DFT results

[r2SCAN+rVV10] orthorhombic Nd2Zr3O8Br2 (Pbcn, no. 60): E_form = -3.45 eV per atom
[r2SCAN+rVV10] monoclinic barium indium phosphide (BaIn2P2) (P21/m, no. 11): calculated energy gap = 0.69 eV
[DFT-r2SCAN] rhombohedral Zr-Ni-Al compound Zr2NiAl3 (R-3m, no. 166): ρ = 5.37 g/cm3, decomposition energy (negative if stable) = 8 meV/atom, cohesive energy per atom = 5.10 eV per atom, N(EF) = 0.27 per eV per atom
[DFT-r2SCAN] BaSi2-type BaGe2(210) slab: surface formation energy = 0.46 J/m²
[a test of r2SCAN+U's magnetic order (no splitting calculated)] pseudobrookite Fe2TiO5 (remark: not an altermagnet): HSE06 mean altermagnetic band splitting = 0.000 eV
[r2SCAN+U+rVV10] NiTiF6 (R-3): maximum atomic magnetic moment μ_max = 1.76 μ_B, magnetization = 0.00 T, energy by which FM order is favored over the best competing order = -2 meV per magnetic atom
[r2SCAN+rVV10] rock-salt BaS (Fm-3m): volume = 32.6 Å³/atom [experimental value: volume = 32.58 Å³/atom (diffraction)]
[DFT-r2SCAN] theta-CuAl2 (I4/mcm): magnetic moment = 0.00 Bohr magnetons per atom
[DFT-r2SCAN] tetragonal zirconium cobalt silicide (Zr4Co4Si7) (I4/mmm, no. 139), (321) slab, ISPIN = 1: surface formation energy = 2.28 J/m²
[DFT-r2SCAN] tetragonal CuHg2BS4 (I-4, no. 82): shear elastic modulus = 30 GPa, Young's modulus (Y) = 79 GPa
[DFT-r2SCAN] D019 Co3Pt (P63/mmc), (20-21) surface: surface formation energy = 2.33 J/m²
[r2SCAN, quasi-harmonic to first order] hexagonal niobium aluminum carbide (Nb3AlC2) (P63/mmc, no. 194): thermal expansion coefficient along the c axis at 300 K calculated with r2SCAN = 4.8 ppm/°C